DFT results

We ran HSE06@PBE on tantalum molybdenum oxide (Ta₂Mo₂O₁₁) (R3̄m) and found that its calculated VBM–CBM gap is 4.36 eV.
We ran PET-MAD-S 1.6+D3(BJ) (machine-learned potential) on cubic cadmium selenide (F4̄3m) and found that its polycrystalline longitudinal sound velocity is 3.531 km s⁻¹, its transverse sound velocity vt of the polycrystalline aggregate is 1.613 km s⁻¹ and its θD^el is 177.4 K. Measurements on CdSe (P63mc) find a longitudinal speed of sound of 3.57 km/s (single crystal, low temperature, resonant Brillouin scattering), a transverse speed of sound of 1.54 km/s (single crystal, 300 K, piezoelectrically active shear mode) and a Debye temperature of 182 K.
We ran PBEsol on ordered MgCdSn₀.₅Si₀.₅O₄ (Imm2) and found that its volume per atom is 11.7 Å³/atom.
We ran r²SCAN on full-Heusler SnMnNi₂ and found that its density of electronic states g(E) within roughly 0.4 eV on either side of the Fermi level is 0.560 states/eV per atom, its spin polarization around the Fermi energy is -33.03 % and its max. atomic spin moment ms is 3.912 μ_B.